Q: What does DFT-r2SCAN give for the (110) surface of MgZrPtPd (F-43m) (9.2 Å film)?
A: The specific surface energy is 1.42 J/m².

Q: What does WC give for a SrSc$_4$Ni$_5$(110) slab (P4/mmm) (film thickness 6.8 Å)?
A: The vacuum work function is 2.63 eV.

Task: estimate the DFT-r2SCAN result for MnRuCoSn (F$\bar{4}$3m).
Answer: DOS within ~0.4 eV of E$_F$ 0.807 states/eV per atom, spin polarization around the Fermi energy 20.21 % and maximum local spin moment 3.560 μB

Q: What does DFT-HSE06 give for P substituting for Te (site 1 of 3) in Sn5Te6 (C2/m) (1 in 18)?
A: The DOS within ~0.4 eV of E$_F$ is 0.457 states/eV per atom.

Q: What does HISS+SOC give for a Zr$_4$RhGe(100) slab (I422) (film thickness 13.1 Å)?
A: The DOS within ~0.2 eV of E$_F$ is 0.693 states/eV per atom.

Task: estimate the TM result for a neutral Pd self-interstitial in La$_2$Pd$_6$Sn (P$\bar{3}$) (calculated in a cell of 27 atoms) (remark: doubtful: the average over energy may be far from the value at the Fermi level itself, and can even change the other way).
Answer: DOS within ~0.4 eV of E$_F$ 0.482 states/eV per atom

Q: What does DFT-PBEsol give for a neutral interstitial N atom in Hf$_2$GeSb (R3m) (28-atom simulation cell, with respect to the elemental phases)?
A: The E$_f$ is -0.42 eV.

Q: What does GAM give for a Cl dopant on a P site in V$_3$P (Pm$\bar{3}$n) (site fraction 1/8) (remark: doubtful: it includes the strain energy of another functional's geometry)?
A: The energy of substitution is 5.14 eV.

Task: estimate the DFT-PBEsol result for a Fe$_3$PtNi$_2$(100) slab (Cmmm) (film thickness 7.2 Å).
Answer: nearest-neighbor distance averaged over all atoms 2.446 Å, slab thickness between the outermost nuclei 5.441 Å and minimum atomic pair distance r$_{min}$ 2.396 Å

Task: estimate the DFT-PBEsol result for BeZn$_2$Te$_3$ (P3m1).
Answer: cell volume per atom 25.9 Å^3/atom

Task: estimate the BEEF-vdW result for a Ti$_3$CN$_2$(001) slab (P4/nmm) (film thickness 12.7 Å).
Answer: DOS within ~0.2 eV of E$_F$ 0.360 states/eV per atom

Task: estimate the DFT-r2SCAN result for a HfPdCu(110) slab (P4/mmm) (film thickness 7.1 Å).
Answer: specific surface energy 1.70 J/m²

Task: estimate the DFT-r2SCAN result for a Ti$_3$GaO(110) slab (Cmcm) (film thickness 8.9 Å).
Answer: specific surface energy 2.15 J/m²

Task: estimate the DFT-HSE06 result for MnWIr$_6$ (P$\bar{6}$m2) (remark: not the ground state).
Answer: cell volume per atom 14.2 Å^3/atom

Q: What does DFT-r2SCAN give for InAl$_3$As$_3$P (Pm)?
A: The Voigt–Reuss–Hill shear modulus is 42.13 GPa, the Young's modulus (Voigt–Reuss–Hill average) is 106.4 GPa, the formation energy referenced to the Pmm2 phases of InAl$_3$As$_4$ and InAl$_3$P$_4$ is 3.492 meV per atom, the VRH Poisson's ratio is 0.263, the estimated Vickers hardness (empirical correlation) is 6.362 GPa and the longitudinal sound speed in the polycrystalline material is 5.724 km/s.

Task: estimate the DFT-PBEsol result for a neutral Ti-site vacancy in TiTa$_5$C$_3$ (R3) (calculated in a cell of 36 atoms).
Answer: DOS within ~0.4 eV of E$_F$ 0.519 states/eV per atom

Task: estimate the DFT-r2SCAN result for a neutral Sc-site vacancy (3-fold site) in Sc$_3$N$_2$ (P$\bar{3}$m1) (calculated in a cell of 35 atoms).
Answer: DOS within ~0.4 eV of E$_F$ 0.356 states/eV per atom

Q: What does DFT-r2SCAN give for the (110) surface of Mg3Sc4Hf (P4/mmm) (6.8 Å film)?
A: The specific surface energy is 1.23 J/m².

Task: estimate the DFT-r2SCAN result for a NbAu$_2$(001) slab (Cmcm) (film thickness 12.0 Å).
Answer: nearest-neighbor distance averaged over all atoms 2.790 Å, slab thickness between the outermost nuclei 9.827 Å and minimum atomic pair distance r$_{min}$ 2.690 Å

Q: What does MACE-MPA-0 (machine-learned potential) give for a neutral S-site vacancy (site 3 of 3) in W$_3$MoS$_3$Te$_5$ (P1) (24-atom simulation cell, with respect to the elemental phases) (remark: doubtful: it includes the strain energy of another functional's geometry)?
A: The E$_f$ is 3.37 eV.

Task: estimate the HSE03 result for Mg$_4$IrRhSn$_2$ (P$\bar{6}$m2).
Answer: DOS within ~0.4 eV of E$_F$ 0.343 states/eV per atom

Q: What does GAM give for the (100) surface of Ca2CuF8 (C2/m) (4.4 Å film)?
A: The magnetic moment is 0.09 μB/atom.

Task: estimate the DFT-HSE06 result for a neutral Pd-site vacancy in Ca$_2$Pt$_3$PdAl$_4$ (P$\bar{4}$m2) (calculated in a cell of 40 atoms).
Answer: DOS within ~0.4 eV of E$_F$ 0.361 states/eV per atom

Q: What does r²SCAN+SOC give for a Co dopant on an Ag site in silver aluminum sulfide (P3m1) (dopant: Co, 25%)?
A: The calculated max. energy gap near E$_F$ is 0.915 eV and the calculated E$_{gap}$ (HOMO-LUMO) is 0.915 eV.
Experiment gives undoped AgAlS2 (I-42d) a band gap of 3.13 eV (single crystal, room-temperature gap).

Task: estimate the WC result for a CaBSi(11$\bar{2}$0) slab (P$\bar{6}$m2) (film thickness 8.8 Å) (remark: doubtful: it includes the strain energy of another functional's geometry).
Answer: specific surface energy 1.57 J/m²

Q: What does DFT-HSE06 give for a Mg$_3$Y$_3$CuSi$_2$(10$\bar{1}$0) slab (P$\bar{6}$2m) (film thickness 18.5 Å)?
A: The calculated band gap is 0.00 eV.

Task: estimate the rVV10 result for a neutral Ca-site vacancy in CaMg$_2$Cu$_4$ (I4/mmm) (calculated in a cell of 28 atoms).
Answer: DOS within ~0.4 eV of E$_F$ 0.362 states/eV per atom

Q: What does DFT-PBEsol give for a neutral Ag interstitial in Ag3CuIn8 (P422) (24-atom cell, from the pure elements)?
A: The E$_f$ is 0.92 eV.

Q: What does DFT (LDA) give for Ga substituting for Pt (next to 3 Se and 3 Te) in Pt5Se6Te4 (P-3m1) (1 in 20) (remark: doubtful: it includes the strain energy of another functional's geometry)?
A: The energy of substitution is 0.07 eV.

Task: estimate the DFT-PBEsol result for Hf5ZrSn2Ge (Amm2).
Answer: DOS within ~0.4 eV of E$_F$ 0.486 states/eV per atom and formation energy referenced to the P$\bar{6}$2m phases of Hf$_6$Sn$_2$Ge and Zr$_6$Sn$_2$Ge 12.75 meV per atom

Q: What does DFT-HSE06 give for Al$_8$P$_5$BiAs$_2$ (Pm)?
A: The average distance from As to its 4 nearest neighbors is 2.456 Å and the average distance from Bi to its 4 nearest neighbors is 2.637 Å.

Q: What does DFT (LDA) give for a Mg$_2$ScSn$_3$(010) slab (Cmmm) (film thickness 14.3 Å)?
A: The vacuum work function is 3.97 eV.